r2SCAN gives Li2SO4·H2O (P1) a density of 2.09 g/cc and an E_coh per atom of 4.23 eV/atom. As measured, Li2SO4(H2O) (monoclinic, P21) has a density of 2.06 g/cm³.
r2SCAN gives Rh2PdH2 (I-4m2) a largest atomic magnetic moment of 0.62 μ_B, a spontaneous magnetization of 0.38 T, an abs(P(E_F)) of 29 % and a ferromagnetic stabilization energy relative to the lowest competing magnetic order of 18.2 meV per magnetic atom.
r²SCAN+rVV10 gives SnS (Cmmm) an atomic volume of 23.7 Å³/atom. Experiment gives SnS (Pnma) a volume of 24.54 Å³/atom (diffraction).
r2SCAN predicts that Sr2Pd3P3 (strontium palladium phosphide) (Immm, no. 71) has a degree of current spin polarization (negative when minority-spin dominated) of 0.0 %, a ħω_p (minimum over directions) of 1.85 eV, a maximum directional plasma frequency ω_p,max of 3.70 eV, an electron mean free path–resistivity product λρ_0 of 28.3 10⁻¹⁶ Ω m², a (ρλ)_min (best transport axis) of 21.0 10⁻¹⁶ Ω m² and a worst-axis ρλ product of 68.3 10⁻¹⁶ Ω m².